First-principles data

With GGA-PBEsol, we obtain for MnAl in P4/mmm (at 5 GPa) a lowest optical-branch frequency at the BZ center (negative for an imaginary mode) of 356.1 cm⁻¹.
With PET-OMat-S (machine-learned potential), we obtain for InAlB2P4 in Pmm2 a heat of formation of -0.1 eV/atom.
Calculations on LuInOSe2 in P4/nmm with MS1 (remark: doubtful) yield a directionally averaged hole effective mass (harmonic mean) of 0.939 mₑ.
Calculations on ZrGe in Cmcm with TM yield an atomic volume of 18 Å3/atom.
Calculations on YLa2Ga3 in P4/mmm with r²SCAN+SOC yield a calculated band-gap energy of 0.0 eV.
Calculations on Pb2InO3F in P4/nmm with r²SCAN yield a directionally averaged hole effective mass (harmonic mean) of 0.806 mₑ.
With DSH, we obtain for ZnSe in R3m, No. 160 a calculated direct band gap of 2.936 eV. Measurements on ZnSe (F-43m) find a band gap of 2.58 eV (298 K, direct).
Calculations on La₄SnPb₃O₄ in I4mm, No. 107 with LDA (remark: doubtful) yield a near-Fermi-level density of states (DOS, window half-width ≈ 0.4 eV) of 0.302 states/eV per atom.
Calculations on MnCu in P4/mmm, No. 123 with r²SCAN yield an atomic volume of 13 Å3/atom.
With DD-r²SCANH, we obtain for MgTe in F4̄3m, No. 216 (ε_biax = -2% in the (111) plane) a calculated band-gap energy of 3.9 eV. As measured, unstrained MgTe (F-43m) has a band gap of 3.6 eV.
With r²SCAN, we obtain for CsKNb₂O₆ in R3m, No. 160 (remark: doubtful: the cell and its end members may not have kept one structure) an E_mix (ref. KNbO₃ and CsNbO₃, both R3m) of 27.03 meV/atom.
With PET-MAD-S 1.6 (machine-learned potential), we obtain for YAu₂Ga₃ in P6/mmm, No. 191 a heat of formation of -0.5 eV/atom.
With HISS, we obtain for InGaSe₂I₂ in Cm, No. 8 (ε_biax = -0.75% in the (010) plane) a calculated band-gap energy of 2.4 eV.
Calculations on PtSn in P6₃/mmc, No. 194 (lattice fixed to that of TiSn) with rVV10 yield a near-Fermi-level density of states (DOS, window half-width ≈ 0.2 eV) of 0.440 states/eV per atom and a Fermi-surface average of v_F of 8.297 10⁵ m/s.
Calculations on GaAl₂BN₄ in I4̄2m, No. 121 with LDA yield a calculated direct band gap of 3.060 eV.
Calculations on Y₃GaO₆ in Cmc2₁, No. 36 (under 8 GPa pressure) with HSE06 yield a lowest optical-branch frequency at the BZ center (negative for an imaginary mode) of 96.51 cm⁻¹.
Calculations on Ni₅ZnSe in P4/mmm, No. 123 with HSE06 yield a heat of formation of -0.1 eV/atom.
Calculations on Ca₃SnSe₄ in P4/mmm, No. 123 (under 2 GPa pressure) with HISS yield an atomic volume of 26 Å3/atom.
With GGA-PBEsol, we obtain for VNb2TaC4 in Pmm2 a heat of formation of -0.6 eV/atom.
With LDA, we obtain for BeCdGeS2O2 in C2 an electron effective mass of 0.24 mₑ.
Calculations on BaAu2Sn2 in I4/mmm (on the lattice of BaAu2Ga2) with PET-OMAD-S (machine-learned potential) (remark: without LO-TO splitting) yield a highest optical phonon frequency at Γ of 194 cm⁻¹.
Calculations on CuBC₄N₄ in P4̄3m, No. 215 (-4.5% [001] uniaxial strain) with HSEsol yield a calculated direct band gap of 4.951 eV, an E_strained − E_unstrained of 1.412 meV/atom and a uniaxial stress (tension positive) of -0.609 GPa.
Calculations on Cd₄SnSiO₈ in I4̄, No. 82 with GGA-PBEsol yield an atomic volume of 15 Å3/atom.
With PET-OMAD-S (machine-learned potential), we obtain for BeAl2SiN4 in I-42m (remark: without LO-TO splitting) a highest optical phonon frequency at Γ of 797 cm⁻¹.
Calculations on SrMn₂Cl₆ in P3̄1m, No. 162 with r²SCAN (remark: doubtful) yield a calculated band-gap energy of 3.3 eV.
With rVV10, we obtain for CaAgTeCl in R3̄m, No. 166 a calculated direct band gap of 1.464 eV.
With GGA-PBEsol, we obtain for Cu₃Ni in P6₃/mmc, No. 194 a near-Fermi-level density of states (DOS, window half-width ≈ 0.2 eV) of 0.483 states/eV per atom.
With PET-MAD-S 1.6 (machine-learned potential), we obtain for TaNb₂V₂ in Cmcm, No. 63 a Voigt–Reuss–Hill shear modulus of 25.75 GPa, a VRH-averaged elastic modulus E of 72.82 GPa, a highest Γ-point phonon frequency of the simulation cell of 228.2 cm⁻¹, an E_mix (ref. Ta₃V₂ and Nb₃V₂, both I4/mmm) of 2.629 meV/atom, a Poisson's ratio (Voigt–Reuss–Hill average) of 0.414 and a longitudinal sound speed in the polycrystalline material of 4.298 km/s.
Calculations on Pd4GeSi in P4/mmm with r²SCAN yield an atomic volume of 16 Å3/atom.
With r²SCAN, we obtain for W₂NbMo₅ in C2/m, No. 12 a W-site bond length averaged over the 14 nearest neighbours of 2.929 Å.
With r²SCAN, we obtain for Y₃Sc₃AuSi₂ in P6̄2m, No. 189 a heat of formation of -0.7 eV/atom.
Calculations on B4P2AsSb in P-4m2 with r²SCAN yield a lattice constant a of 3.368 Å, a cell length c of 9.603 Å, a calculated density of 4.601 g/cm3 and a mean nearest-neighbour (NN) spacing of 2.036 Å.